DFT results

With DFT (PBEsol), we obtain for Sr₂RuNbO₆ (P4/mmm) a net magnetic moment μ of 0.11 μB per atom.
With DFT (LDA), we obtain for B82 Ni₂In (at 6 GPa) (remark: doubtful: the average over energy may be far from the value at the Fermi level itself, and can even change the other way) a density of electronic states g(E) within roughly 0.2 eV on either side of the Fermi level of 0.657 states/eV per atom.
With DFT (LDA), we obtain for Bi₂STe₂ (R3m) (at 1.5 GPa) a cell volume per atom of 29.0 Å^3/atom. As measured, Bi2STe2 (R-3m) at ambient pressure has a volume of 32.48 Å³/atom (diffraction).
With DFT (PBEsol), we obtain for MgZn₄O₅ (R3m) (at 20 GPa) a cell parameter a of 3.113 Å, a lattice parameter c of 37.88 Å, a ρ of 5.733 g cm⁻³, an average nearest-neighbor distance of 1.900 Å, a shortest bond length from Mg to its first coordination sphere of 1.887 Å and a maximum first-shell bond length around magnesium of 1.895 Å.
With LAK, we obtain for ScWAs₂ (P6̄m2) (at 7.5 GPa) a density of electronic states g(E) within roughly 0.2 eV on either side of the Fermi level of 0.596 states/eV per atom.
With SevenNet-0 (machine-learned potential), we obtain for Li2PbSiO4 (Pmmm) (remark: doubtful: it includes the strain energy of another functional's geometry) a formation energy of -1.71 eV/atom.
With DFT (PBE), we obtain for a free-standing 2D crystal of ZrPtS₄ (-0.8% uniaxial strain along a shortest lattice vector) a strain energy of 0.666 meV/atom and an in-plane uniaxial stress (+ tensile, − compressive) of -0.693 N/m.
With RPBE, we obtain for TiSi2O6 (C2) (+1.5% biaxial strain in the (001) plane) a directionally averaged hole effective mass (harmonic mean) of 3.247 m_0, a strain energy of 1.392 meV/atom and an average in-plane normal stress (+ tensile, − compressive) of 0.993 GPa.
With DFT (PBEsol), we obtain for BaB₂ZrO₆ (R3̄) (-1% biaxial strain in the (0001) plane) a cell parameter a of 5.118 Å, a lattice parameter c of 17.11 Å, a ρ of 4.444 g cm⁻³, an average nearest-neighbor distance of 1.582 Å, a shortest bond length from O to its first coordination sphere of 1.375 Å and a maximum first-shell bond length around oxygen of 1.375 Å.
With PET-MAD-S 1.6+D3(BJ) (machine-learned potential), we obtain for WSeS (P-6m2) (remark: without LO-TO splitting) a highest Γ-point phonon frequency of 426 cm-1. Experiment gives WSeS (P3m1) a highest zone-centre phonon of 422 cm⁻¹ (film, 1 layer, 10 K, Raman).
Calculations on RhCu2Al3 (Fmm2) (at 10 GPa) with DFT (PBE) yield a calculated E_gap of 0.00 eV.
Calculations on SrCaZr₂O₆ (Imm2) (at 5 GPa) with DFT (LDA) yield a maximum first-shell bond length around oxygen of 2.294 Å and a ΔV/V of -2.708 %.
Calculations on trigonal Te (P3121) (+2.4% uniaxial strain along [1-100]) with DFT (PBE) (remark: without LO-TO splitting) yield a highest Γ-point phonon frequency of 132 cm-1. In the lab, unstrained Te (crystalline tellurium (helical chains), P3121) shows a highest zone-centre phonon of 144 cm⁻¹ (Raman spectroscopy).
Calculations on NaLuTi₂O₆ (Amm2) (at 7.5 GPa) with hybrid DFT (HSE06) yield a calculated E_gap of 3.92 eV.
With DFT (PBE), we obtain for Na₂AlInSi₄O₁₂ (C2) (+2.4% biaxial strain in the (001) plane) a maximum first-shell bond length around silicon of 1.671 Å and an out-of-plane strain ε_⊥ for the (001) orientation of -1.131 %.
With SevenNet-l3i5 (machine-learned potential), we obtain for a sheet of MgO a highest Γ-point phonon frequency of the simulation cell of 640.7 cm-1.